Computed values

- Ag2Au3In (space group R32): r2SCAN, from the Fermi surface average plasma frequency 7.45 eV
- Ag₂NiTeO₅ (space group #2), temperature: 300: Boltzmann equation in PET-OMat, on a structure that the potential relaxed and DFT didn't isotropic average of the lattice thermal conductivity κl at 300 K from MLP-based BTE calculations 8.19 W/m·K, κph at 300 K along the most thermally conductive direction, from the BTE using a machine learning potential (MLP) 12.69 W/m·K, LTC in the most thermally resistive direction at 300 K from the phonon Boltzmann equation with MLIP force constants 5.51 W/m·K, κL,max/κL,min at 300 K (MLIP, BTE) 2.31, average isotopically pure lattice thermal conductivity at 300 K (BTE, machine-learning potential) 8.31 W/m·K, mean relative phonon linewidth at 300 K (BTE, machine-learning potential) 1.90 %
- Na₃Li₃ZnO₄ (space group #186): HSE06 calculated smallest direct band-gap energy Eg,dir 4.35 eV
- defect pyrochlore AgSbO₃: r2SCAN calculated VBM–CBM gap 0.91 eV [experimental value: optical gap 2.3 eV (at room temperature, by spectroscopic ellipsometry, on a polished pressed pellet)]
- Ba₂CaO₃ (space group #164): r2SCAN E_form -2.82 eV per atom
- anatase-type ZrO₂ (100) surface: r2SCAN surface energy 1.07 J/m² [experimental value: ZrO2 (monoclinic, P21/c): mean surface energy 2.9 J/m² (surface enthalpy, hydrated surface, averaged over facets, calorimetry on nanoparticles)]
- Nb2VC2 (space group C2/m): phonons alone in r2SCAN, at 300 K electron λ_mfp(300 K) 6.0 nm
- Ti3Ru2O11 (space group C2/c): r2SCAN, with HSE06's ε∞ highest Γ-point phonon frequency including LO–TO splitting 831 cm^-1, largest principal refractive index 3.65
- Sc2(CHN2)(CH2O2N)(OH)2F2 (space group P1): HSE06 calculated VBM–CBM gap 4.99 eV
- Nb₂Cr₂C₃ (space group #12): r2SCAN shear modulus 152 GPa, E 373 GPa
- NaPtIr2O6 (space group Cmmm): PBEsol E_form -0.95 eV per atom
- ScTi₃Mo₃ (space group #148): r2SCAN current spin polarisation (positive for majority spin) 0.00 %, minimum directional plasma frequency 2.84 eV, maximum plasma frequency over all directions 3.02 eV, resistivity–MFP product 14.9 10⁻¹⁶ Ω m², best-axis ρλ product 14.4 10⁻¹⁶ Ω m², highest ρλ among the transport axes 15.9 10⁻¹⁶ Ω m²